We ran DFT (PBE) on the nickel oxide Ni₃O [P6₃22, no. 182] (remark: doubtful) and found that its volume is 10.6 Å³ per atom.

We ran MACE-MPA-0 (machine-learned potential) on Ga₂AlAs₂Sb [I4̄m2, no. 119] and found that its volume is 25.4 Å³ per atom.

Experiment gives unstrained Be2C (Fm-3m) a volume of 6.77 Å³/atom (diffraction). When Be2C [Fm-3m] (+0.8% uniaxial strain along [111]) is calculated with optB86b-vdW, the volume is 6.8 Å³ per atom.

We ran DFT (PBEsol) on Sc2InN3 [I4/mmm] and found that its volume is 11.6 Å³ per atom.

We ran DFT (PBEsol) on rock-salt MgSe [Fm-3m] (+1.5% uniaxial strain along [110]) and found that its volume is 20.4 Å³ per atom.

Experimentally, unstrained LaS (Fm-3m) has a volume of 25.08 Å³/atom (diffraction). We ran DFT (PBEsol) on rock salt LaS (-2.4% (001) biaxial strain) and found that its volume is 23.4 Å³ per atom.

As measured, HgTe (F-43m) at ambient pressure has a volume of 34.01 Å³/atom (diffraction). When HgTe [F-43m] (at 8 GPa) is calculated with optB88-vdW, the volume is 31.1 Å³ per atom.

When InAl₂BN₄ [P4̄2m, no. 111] ([001] axis strained uniaxially by +2%) is calculated with PET-MAD-S 1.6 (machine-learned potential), the volume is 10.3 Å³ per atom.

In experiments on LiCoO2 (R-3m) at ambient pressure, the volume is 8.04 Å³/atom (298 K, diffraction). We ran r2SCAN meta-GGA on O3-LiCoO₂ (at 5 GPa) and found that its volume is 7.8 Å³ per atom.

When half-Heusler ScNiSb ([001] axis strained uniaxially by +1.2%) is calculated with DFT (PBEsol), the volume is 18.4 Å³ per atom.

In the lab, unstrained Na2PtH4 (I4/mmm) shows a volume of 13.49 Å³/atom (diffraction). When the sodium platinum hydride Na₂PtH₄ [I4/mmm, no. 139] (+2% (001) biaxial strain) is calculated with PET-OMAD-S (machine-learned potential), the volume is 13.1 Å³ per atom.

As measured, unstrained AlAs (F-43m) has a volume of 22.67 Å³/atom (diffraction). We ran AM05 on zinc-blende AlAs [F-43m] (-3.6% uniaxial strain along [110]) and found that its volume is 22.6 Å³ per atom.

As measured, ZrB2 (P6/mmm) has a volume of 10.18 Å³/atom (diffraction). We ran DFT (PBE) on AlB2-type ZrB₂ and found that its volume is 10.3 Å³ per atom.

We ran DFT (PBEsol) on ordered Rb₀.₇₅K₀.₂₅Br [Pm3̄m, no. 221] and found that its volume is 39.0 Å³ per atom.

When unstrained BP (F-43m) is measured, the volume is 11.68 Å³/atom (diffraction). When wurtzite BP [P6₃mc, no. 186] (-1.2% (112̄0) biaxial strain) is calculated with SevenNet-0 (machine-learned potential), the volume is 11.6 Å³ per atom.

As measured, LaAuGe (P63mc) at ambient pressure has a volume of 23.45 Å³/atom (diffraction). We ran r2SCAN meta-GGA on the lanthanum gold germanide LaAuGe [P6₃mc, no. 186] (at 0.5 GPa) and found that its volume is 23.8 Å³ per atom.

Measurements on unstrained CaF2 (Fm-3m) find a volume of 13.59 Å³/atom (298 K, diffraction). When cubic CaF₂ (-3% (001) biaxial strain) is calculated with PBE+D3(BJ), the volume is 13.1 Å³ per atom.

When LuBSe₃ [R3̄c, no. 167] is calculated with DFT-LDA, the volume is 22.8 Å³ per atom.

In experiments on unstrained TaCo3 (Pm-3m), the volume is 12.36 Å³/atom (diffraction). We ran DFT (PBEsol) on L12 TaCo₃ ([001] axis strained uniaxially by -1%) and found that its volume is 11.5 Å³ per atom.

When ScInN2 [R-3m] is calculated with TPSS, the volume is 12.2 Å³ per atom.

We ran DFT (PBEsol) on intermetallic BaAlGa [P6̄m2, no. 187] and found that its volume is 28.8 Å³ per atom.

We ran r2SCAN meta-GGA on intermetallic TiW₂ [P3̄m1, no. 164] and found that its volume is 15.9 Å³ per atom.

Experimentally, TlCl (Pm-3m) has a volume of 29.68 Å³/atom (diffraction). We ran DFT (PBEsol) on rock salt TlCl and found that its volume is 31.7 Å³ per atom.

When unstrained GeO2 (P42/mnm) is measured, the volume is 9.22 Å³/atom (diffraction). We ran optB86b-vdW on argutite (GeO₂) (+1% (001) biaxial strain) and found that its volume is 9.7 Å³ per atom.

Measurements on Li2S (Fm-3m) find a volume of 15.62 Å³/atom (diffraction). We ran DFT (PBE) on antifluorite Li₂S and found that its volume is 15.5 Å³ per atom.

Measurements on YNiSb (F-43m) find a volume of 20.96 Å³/atom (diffraction). When half-Heusler YNiSb is calculated with DFT (PBEsol), the volume is 20.5 Å³ per atom.

We ran r2SCAN meta-GGA on the sodium thallium oxide NaTlO₂ [R3̄m, no. 166] and found that its volume is 13.4 Å³ per atom.

As measured, LiNbS2 (P63/mmc) at ambient pressure has a volume of 15.49 Å³/atom (diffraction). When 2H-LiNbS₂ [P6₃/mmc, no. 194] (at 3 GPa) is calculated with DFT (PBEsol), the volume is 14.9 Å³ per atom.

Experiment gives BAs (F-43m) at ambient pressure a volume of 13.63 Å³/atom (diffraction). We ran DFT (PBE) on c-BAs (at 12 GPa) and found that its volume is 12.9 Å³ per atom.

When TiCu (P4/mmm) is measured, the volume is 14.08 Å³/atom (diffraction). When intermetallic TiCu [P3m1, no. 156] is calculated with DFT (PBEsol), the volume is 14.1 Å³ per atom.

In experiments on CaCN2 (R-3m), the volume is 14.54 Å³/atom (diffraction). When CaCN₂ [R3̄m, no. 166] is calculated with PET-OMat-S (machine-learned potential), the volume is 14.9 Å³ per atom.

In the lab, LiAlO2 (P41212) at ambient pressure shows a volume of 10.52 Å³/atom (diffraction). We ran PET-MAD-S 1.6 (machine-learned potential) on α-LiAlO₂ (at 3 GPa) and found that its volume is 7.8 Å³ per atom.